Simulation summary

[PBEsol] GeIn₈O₁₆Si in P1̄, no. 2, at 6 GPa: cell length a = 6.309 angstrom, cell length b = 6.455 angstrom, length of lattice vector c = 8.255 angstrom, density ρ = 6.624 g/cm3, avg. NN distance rNN = 1.960 angstrom, shortest center-to-vertex distance in the O coordination polyhedron = 1.741 angstrom
[PET-OMat-S+D3(BJ) (machine-learned potential)] CLYC (cesium lithium yttrium chloride), at 1.5 GPa: volume per atom = 27 Å3/atom; vs measured: Cs2LiYCl6 (Fm-3m) at ambient pressure: volume = 28.82 Å³/atom (diffraction)
[MACE-MPA-0 (machine-learned potential)] HfSi₄Ti₃ in P2₁/m, no. 11, +3% biaxial strain in the (001) plane: elastic strain energy = 25.76 meV/atom, mean in-plane normal stress in the tension-positive convention = 8.465 GPa
[r2SCAN] PtNi3Si4 in R3: density of states within about 0.2 eV of the Fermi energy = 0.351 states/eV per atom